Computed values

crystal  symmetry  case  method  remark  result  experimental value
MgV2O4  #141  -  PBEsol  not the ground state  density of states within about 0.4 eV of the Fermi level 0.646 states/eV per atom; spin polarisation near the Fermi level 72.79 %; largest spin moment on one atom 1.497 μB  ordered moment 0.7 μB (for V, neutron diffraction)
Zr8Zn7Cu  #139  close dopant pair  r²SCAN  -  density of states within about 0.4 eV of the Fermi level 0.629 states/eV per atom  -
NbWSe3Te  #156  -  LDA  -  density of states within about 0.4 eV of the Fermi level 0.472 states/eV per atom  -
BaPt4Pd8  #12  Pt_i (q = 0) defect, simulation box of 26 atoms  MS-B86bl  -  density of states within about 0.4 eV of the Fermi level 1.101 states/eV per atom  -